Simulation summary

r2SCAN predicts that La₂FeBiO₆ (space group R3̄, rhombohedral) (remark: not the ground state) has a total magnetic moment per atom of 0.50 μB/atom.
PBE gives ScAl₅N₆ (space group R32, rhombohedral) a computed min. direct gap of 2.782 eV.
PBE gives Si2CGe (space group P3m1) (+0.8% biaxial strain in the (11-20) plane) a lattice parameter a of 3.495 Å, a lattice parameter c of 11.90 Å, a calculated density of 3.741 g/cc, a mean nearest-neighbour distance of 2.072 Å, a minimum first-shell distance around C of 1.908 Å and a longest center-to-vertex distance in the C coordination polyhedron of 2.103 Å.
PBE gives Cd3Hg2Zn2Te7 (space group R3m) (+1.5% biaxial strain in the (0001) plane) a lattice parameter a of 4.669 Å, a lattice parameter c of 78.21 Å, a calculated density of 5.946 g/cc, a mean nearest-neighbour distance of 2.807 Å, a minimum first-shell distance around Zn of 2.676 Å and a longest center-to-vertex distance in the Zn coordination polyhedron of 2.800 Å.
Experimentally, Cs2O (R-3m) at ambient pressure has a = 4.256, c = 18.99 Å (X-ray powder diffraction). Experimentally, Cs2O (hexagonal, R-3m) at ambient pressure has a density of 4.65 g/cm³ (298 K). r2SCAN predicts that anti-CdCl2-type Cs2O (space group R-3m) (at 1.5 GPa) has a lattice parameter a of 4.119 Å, a lattice parameter c of 18.93 Å, a calculated density of 5.048 g/cc, a mean nearest-neighbour distance of 2.819 Å, a minimum first-shell distance around O of 2.819 Å and a longest center-to-vertex distance in the O coordination polyhedron of 2.819 Å.
LDA predicts that CaF2-type CoSi₂ (ε_biax = +1.6% in the (110) plane, all other strains zero) (remark: without LO-TO splitting) has a highest phonon wavenumber at q = 0 (without LO–TO splitting) of 331 cm^-1.
PET-OMat-S (machine-learned potential) gives Sr₂AuCrO₄ (space group P4/mmm, tetragonal) (remark: not the ground state) a G_H of 46.16 GPa, an isotropic Young's modulus in the Voigt–Reuss–Hill (VRH) scheme of 119.7 GPa, a single-crystal elastic constant C11 of 246.1 GPa, a single-crystal elastic constant C12 of 109.7 GPa, a single-crystal elastic constant C13 of 30.06 GPa and a single-crystal elastic constant C33 of 129.5 GPa.
PBE gives YLuAl₂O₆ (space group I4̄2m, tetragonal) a lattice parameter a of 5.224 Å, a lattice parameter c of 7.425 Å, a calculated density of 6.782 g/cc and a mean nearest-neighbour distance of 1.967 Å.
PBEsol gives MgZnO₂ (space group R3̄m, rhombohedral) (-1% [0001] uniaxial strain) an ε(0) of 15.7.
LDA predicts that NaAg₂PS₄ (space group P4̄2₁m, tetragonal) (remark: doubtful) has a hole conductivity effective mass (directional harmonic mean) of 1.179 m_e.
PBEsol gives Ba₂LaTaO₆ (space group Pmm2, orthorhombic) a lattice parameter a of 4.048 Å, a cell length b of 7.940 Å, a lattice parameter c of 5.508 Å, a calculated density of 6.476 g/cc, a mean nearest-neighbour distance of 2.132 Å and a minimum first-shell distance around La of 2.230 Å.
In experiments on Cu (Fm-3m), the volume is 11.60 Å³/atom (diffraction). vdW-DF gives fcc Cu a volume of 12.5 A^3/atom.
PBEsol predicts that 2H-GaSb has a single-crystal elastic constant C44 of 23.73 GPa.
In the lab, unstrained Li2SrNb2O7 (I4/mmm) shows a volume of 11.76 Å³/atom (diffraction). SevenNet-l3i5 (machine-learned potential) predicts that Ruddlesden–Popper Li₂SrNb₂O₇ (space group I4/mmm, tetragonal) (+1.5% [001] uniaxial strain) has a volume of 12.5 A^3/atom.
Experiment gives unstrained CdSnO3 (perovskite) a band gap of 3.0 eV. LDA gives CdSnO3 (space group C2/m) (-2.4% biaxial strain in the (100) plane) a computed VBM–CBM gap of 0.52 eV.
PBEsol predicts that Sr₂RuFeO₆ (space group P4/mmm, tetragonal) has a heat of formation of -2.00 eV/atom.
LDA+U predicts that CrNbO₄ (space group I4̄m2, tetragonal) (+0.5% (110) biaxial strain) has a largest atomic spin magnetic moment of 2.958 μB.
LDA predicts that Al₃Sn (space group P6₃/mmc, hexagonal) (constrained to the Ti₃Sn lattice) has a DOS within ~0.2 eV of E_F of 0.433 states/eV per atom.
HSE06@PBE gives cubic CsPbBr₃ (space group Pm3̄m, cubic) a computed VBM–CBM gap of 1.95 eV.
HSE06 predicts that TiZr₂Se₆ (space group R3̄, rhombohedral) (remark: doubtful: the step to a band edge, which was taken from another method's bands, may not hold here) has a computed VBM–CBM gap of 0.58 eV.
Experimentally, unstrained LaCuOSe (P4/nmm) has a volume of 18.19 Å³/atom (diffraction). MACE-MPA-0+D3(BJ) (machine-learned potential) gives LaCuOSe (space group P4/nmm, tetragonal) (-1% [100] uniaxial strain) a volume of 17.5 A^3/atom.
LAK gives rutile HfO₂ a conduction-band effective mass of 0.78 m_e.
PBEsol predicts that AlTaO4 (space group Cmc21) (+1.5% biaxial strain in the (001) plane, other dimensions held) (remark: doubtful) has a hole conductivity effective mass (directional harmonic mean) of 1.210 m_e.
PBE predicts that B27-TiB (applied [100]–[001] shear of +6.75%) has a mean nearest-neighbour distance of 2.071 Å, a minimum first-shell distance around B of 1.806 Å and a longest center-to-vertex distance in the B coordination polyhedron of 1.813 Å.